At the r²SCAN level, CGeSi<sub>2</sub> in #8 (+0.75% biaxial strain parallel to (001)) shows a volume of 15.3 Å³/atom.
At the r²SCAN level, CdO<sub>6</sub>Pb<sub>2</sub>Se in #225 shows a volume of 13.1 Å³/atom.
At the PBEsol level, CrPt2Cd in P4/mmm (+1.2% uniaxial strain along [110]) shows a volume of 15.1 Å³/atom.
According to PBEsol, Cd<sub>3</sub>Hg<sub>2</sub>S<sub>4</sub>Se in #119 has a volume of 25.8 Å³/atom.
According to r²SCAN, Li2HgSiS2Se2 in Fmm2 has a volume of 22.3 Å³/atom.
According to r²SCAN+rVV10, IrPbTe<sub>4</sub> in #10 has a volume of 27.8 Å³/atom.
According to r²SCAN, AgPd<sub>4</sub> in #166 (+2% axial strain in the [11-20] direction) has a volume of 15.5 Å³/atom.
According to SevenNet-l3i5 (machine-learned potential), Au<sub>11</sub>Mn<sub>3</sub> in #12 has a volume of 17.2 Å³/atom.
According to rMS-RPBEl, Co<sub>2</sub>MoW in #123 has a volume of 12.8 Å³/atom.
According to PBEsol, PtS<sub>6</sub>Se<sub>2</sub>Zr<sub>3</sub> in #166 (+1.6% axial strain in the [0001] direction) has a volume of 22.4 Å³/atom.
According to HSE06, Al<sub>3</sub>Mo<sub>2</sub> in #139 (under 1.5 GPa) has a volume of 15.1 Å³/atom.
At the r²SCAN level, GeNi<sub>4</sub> in #2 shows a volume of 11.0 Å³/atom.
At the EAM (force field) level, Fe5Co2Ni5 in C2/m shows a volume of 11.3 Å³/atom.
According to PET-OMAD-S (machine-learned potential), C<sub>6</sub>Hf<sub>2</sub>Ta<sub>7</sub> in #1 has a volume of 12.9 Å³/atom.
According to r²SCAN, Co<sub>4</sub>PdSc<sub>5</sub> in #123 (-3% biaxial strain parallel to (001)) has a volume of 15.0 Å³/atom.
In the lab, VPt (P4/mmm) shows a volume of 14.08 Å³/atom (diffraction). According to r²SCAN, B19 VPt in Pmma has a volume of 14.1 Å³/atom.
At the MACE-MPA-0 (machine-learned potential) level, Al<sub>4</sub>As<sub>3</sub>GaN<sub>2</sub> in #119 (remark: doubtful: it relaxed to a cell whose proportions differ from the given one's by over 8%) shows a volume of 17.6 Å³/atom.
According to OFR2, AsB<sub>2</sub>In<sub>2</sub>P<sub>3</sub> in #156 has a volume of 17.6 Å³/atom.
At the MACE-MPA-0+D3(BJ) (machine-learned potential) level, Li<sub>2</sub>NaRh<sub>3</sub>Te<sub>6</sub> in #148 shows a volume of 21.9 Å³/atom.
At the SevenNet-0 (machine-learned potential) level, La4AsTe7 in P-4m2 shows a volume of 31.2 Å³/atom.
When Cu3VS4 (P-43m) is measured, the volume is 19.59 Å³/atom (diffraction). According to PBEsol, sulvanite Cu3VS4 in P-43m has a volume of 19.0 Å³/atom.
In experiments on Ni5Sc (P6/mmm), the volume is 12.34 Å³/atom (diffraction). At the PBEsol level, Ni<sub>5</sub>Sc in #191 shows a volume of 12.3 Å³/atom.
At the PET-OMat-S (machine-learned potential) level, GeNbSiZr in #47 shows a volume of 17.7 Å³/atom.
According to r²SCAN+rVV10, NiY<sub>2</sub>Zn in #123 has a volume of 20.6 Å³/atom.
At the PET-MAD-S 1.6 (machine-learned potential) level, GaGeSb in #164 shows a volume of 27.2 Å³/atom.
At the HSE06+D3 level, Ga<sub>5</sub>H<sub>9</sub> in #107 (remark: doubtful: two programs disagree under rev-vdW-DF2) shows a volume of 17.4 Å³/atom.
According to r²SCAN, AsIn<sub>2</sub>Sb in #115 has a volume of 31.8 Å³/atom.
At the SG4 level, Cu2Al2SeTe3 in C2 shows a volume of 25.2 Å³/atom.
At the r²SCAN level, CSi<sub>5</sub>Sn<sub>2</sub> in #82 (+3.6% biaxial strain parallel to (001)) shows a volume of 20.6 Å³/atom.
Experiment gives unstrained CoSn2 (I4/mcm) a volume of 18.42 Å³/atom (diffraction). According to PBEsol, cobalt distannide in #140 (-0.75% axial strain in the [001] direction) has a volume of 17.6 Å³/atom.
At the PBEsol level, HfPb<sub>2</sub>Pd<sub>9</sub> in #164 shows a volume of 16.1 Å³/atom.
According to r²SCAN, BaSe<sub>3</sub>Y<sub>2</sub> in #164 (P3m1-ordered, unlike-pair fraction 17%) has a volume of 27.3 Å³/atom.